DFT results

[AM05] rock-salt EuS: zone-center TO phonon frequency = 216 1/cm; vs measured: zone-centre TO phonon 178 cm⁻¹ (300 K)
[HLE17] OsSb2 (space group Pnnm), on the r2SCAN structure: calculated direct gap Eg^dir = 0.76 eV
[r²SCAN] Ca3Al2Si3O12 garnet: formation energy = -3.32 eV/atom; vs measured: formation enthalpy -6646 kJ/mol (298 K)
[revPBE+D3] KAg2SbS3 (space group P-1, No. 2): formation energy = -0.46 eV/atom
[r2SCAN+U, with Pr³⁺ and U = 5 eV] PrB6 (space group Pm-3m, No. 221), structure relaxed at the r²SCAN level: calculated VBM–CBM gap = 0.00 eV
[mTASK] OsTe2 (space group Pa-3, No. 205), structure relaxed at the r²SCAN level: calculated VBM–CBM gap = 0.19 eV
[LDA] AgTe (space group Pnma, No. 62) (remark: it relaxed far from the starting structure): formation energy = 0.01 eV/atom
[GGA-PBEsol] half-Heusler HfCoSb: effective isotropic shear modulus μ = 89.8 GPa, isotropic Young's modulus = 226 GPa, isotropic Poisson's ratio = 0.258, stiffness matrix element C11 = 300 GPa, stiffness matrix element C12 = 83.4 GPa, stiffness matrix element C13 = 83.4 GPa; vs measured: Young's modulus 192 GPa (half-Heusler, polycrystal, spark plasma sintered, PEM)
[GGA-PBE] UAs2 (space group P4/nmm, No. 129): formation energy = -0.66 eV/atom; vs measured: formation enthalpy -0.8671 eV/atom (298 K)
[rVV10] ZrS3 (space group P21/m, No. 11): formation energy = -1.28 eV/atom; vs measured: formation enthalpy -619.8 kJ/mol, or -1.606 eV/atom (powder, assessed value from Chemical Thermodynamics of Zirconium)
[r²SCAN] wurtzite GaN (space group P63mc): atomisation energy per atom = 4.47 eV/atom; vs measured: cohesive energy 4.48 eV per atom (printed per chemical bond, four bonds per atom pair)
[PBE+D3] rock-salt CsH: effective isotropic shear modulus μ = 7.41 GPa, isotropic Young's modulus = 17.8 GPa, isotropic Poisson's ratio = 0.201, stiffness matrix element C11 = 25.1 GPa, stiffness matrix element C12 = 2.3 GPa, stiffness matrix element C13 = 2.3 GPa
[rev-vdW-DF2] orthorhombic NdGaO3: average volume per atom = 11.8 A^3/atom; vs measured: volume 11.44 Å³/atom (diffraction)
[vdW-DF3-opt2] CsTbCdSe3 (space group Cmcm, No. 63): unit-cell edge length a = 4.248 Å, lattice parameter b = 15.763 Å, lattice parameter c = 11.052 Å; vs measured: a = 4.261, b = 15.832, c = 11.11 Å (153 K, diffraction, on the paper's own axes)
[DD-r2SCANH] NdScO3 (space group Pnma, No. 62), structure relaxed at the r²SCAN level (remark: 4f levels left out): calculated VBM–CBM gap = 7.02 eV; vs measured: NdScO3 (Pnma): optical gap 5.52 eV (extrapolated as a direct edge, at an unstated temperature, by spectroscopic ellipsometry, on a film)
[vdW-DF-cx] antifluorite Mg2Sn (space group Fm-3m, No. 225): effective isotropic shear modulus μ = 30.7 GPa, isotropic Young's modulus = 74.2 GPa, isotropic Poisson's ratio = 0.209, stiffness matrix element C11 = 77.7 GPa, stiffness matrix element C12 = 25.0 GPa, stiffness matrix element C13 = 25.0 GPa; vs measured: shear modulus 34.2 GPa (Voigt average from measured stiffnesses), C11 82.4 GPa, C12 20.8 GPa (300 K)